Computed values

r2SCAN run on SrAu2Zn2 [P4/nmm], (100)-oriented surface, 4.5-Å-thick slab finished: average nearest-neighbour interatomic distance = 2.692 angstrom, vertical distance between the film's topmost and bottommost nuclei = 2.704 angstrom, minimum interatomic distance = 2.563 angstrom
HLE17 run on WRh3 [Pmmn], (100)-oriented surface, 10.8-Å-thick slab finished: theoretical band gap E_g = 0.00 eV
HSE06 run on YbPtSb [F-43m], neutral Sb-on-Pt antisite, 24-atom cell finished: density of states within about 0.4 eV of the Fermi energy = 0.928 states/eV per atom
HSE06 run on NaFeS2O8 [C2/m], neutral Fe-on-S antisite, 36-atom cell (remark: not the ground state) finished: theoretical largest spacing between adjacent energy levels near the Fermi level = 2.921 eV, theoretical HOMO-LUMO gap = 2.921 eV, net spin magnetic moment per cell = 17 μB, max. atomic spin moment m_s = 4.197 μB
r2SCAN run on InSbSe3 [Pnma], (100) surface, 5.0 Å film finished: theoretical minimum direct energy gap = 0.820 eV [measured: bulk InSbSe3 (Pnma): band gap = 0.92 eV (optical measurement)]
r2SCAN+rVV10+SOC run on Pd6Al5 [Immm], (001)-oriented surface, 12.9-Å-thick slab finished: density of states within about 0.2 eV of the Fermi energy = 0.370 states/eV per atom
HSE06+BSE run on tellurium disulfide [C2], freestanding sheet, 2-layer finished: electron–hole binding energy of the lowest direct excitonic state = 0.774 eV, excitation energy of the lowest-lying bright excitonic state = 2.124 eV
mTASK run on Ge2Bi2S5 [P-3m1] (remark: doubtful) finished: hole effective mass m_h* harmonically averaged over directions = 0.399 m0
PET-MAD-S 1.6 (machine-learned potential) run on Y6AgAuZn4 [I4/mmm] finished: bulk modulus B_0 = 68 GPa
rVV10 run on PdP2S6 [C2] (remark: doubtful) finished: hole effective mass m_h* harmonically averaged over directions = 0.998 m0
PBEsol run on Sc3O [P6322], (11-20)-oriented surface, 11.1-Å-thick slab finished: work function φ = 3.00 eV
HSE12s run on ScCuSe2 [C2/m], (100)-oriented surface, 12.5-Å-thick slab finished: valence band maximum below the vacuum level = 5.42 eV
mBEEF run on Mg6ZnIn2 [P-62m], (10-10)-oriented surface, 21.0-Å-thick slab finished: work function φ = 3.98 eV
MS-PBEl run on Pd3In [P63/mmc], (0001) surface, 6.8 Å film (remark: doubtful) finished: density of states within about 0.2 eV of the Fermi energy = 0.866 states/eV per atom
r2SCAN+D3(BJ) run on double perovskite strontium aluminum niobate, In_{Sr} center, 1/8 substitution finished: energy of substitution = 6.20 eV
PBEsol run on MnFeCoSi [F-43m] finished: unit-cell edge length a = 5.535 angstrom, ρ_calc = 7.749 g cm⁻³, average nearest-neighbour interatomic distance = 2.397 angstrom, mean bond length at the Mn site for 8-fold coordination = 2.397 angstrom, mean bond length at the Fe site for 8-fold coordination = 2.397 angstrom [measured: a = 5.658 Å (polycrystal, 295 K, X-ray diffraction)]